Experimentally, VS2N3Cl2 (P-1) has a = 5.713, b = 6.957, c = 7.729 Å (single crystal, single-crystal X-ray diffraction, on the paper's own axes). At the r²SCAN+D3(BJ) level, VS2N3Cl2 (P-1) shows a lattice constant a of 5.631 Å, a lattice constant b of 6.865 Å, a lattice constant c of 7.676 Å, a density of 2.620 g/cm³, a mean distance to the nearest neighbour of 1.782 Å and a mean distance from S to its 2 nearest neighbours of 1.579 Å.
At the HSE level, the point defect Fe_In in indium vanadate-V (1 in 4) shows a lattice constant a of 4.659 Å, a lattice constant b of 5.624 Å, a lattice constant c of 4.885 Å, a mean distance from the doped site to its 6 nearest neighbours of 2.081 Å and a change in volume per atom of -2.201 %.
At the r²SCAN level, Al substituting for Mg in MgAuAg3 (C2/c) (1 in 6) shows a lattice constant a of 4.030 Å, a lattice constant b of 21.12 Å, a lattice constant c of 4.047 Å, a mean distance from the doped site to its 12 nearest neighbours of 2.879 Å and a change in volume per atom of -0.592 %.
According to r²SCAN, ScSnTe (P4/nmm) has a lattice constant a of 4.094 Å and a lattice constant c of 9.050 Å.